DFT results

| Formula | Symmetry | System | Functional | Calculated widest gap near the Fermi level [eV] | Calculated gap between filled and empty levels [eV] | experiment |
|---|---|---|---|---|---|---|
| Ga3AlO6 | Cm | neutral Al vacancy, 40-atom cell | r2SCAN | 2.510 | 0.312 | Al0.5Ga1.5O3 (alloy, monoclinic beta, C2/m): band gap 5.15 eV (film, XPS energy loss onset) |
| Hf₂SnSiO₈ | I4̄m2, No. 119 | - | HSE06@PBE | 5.358 | 5.358 | - |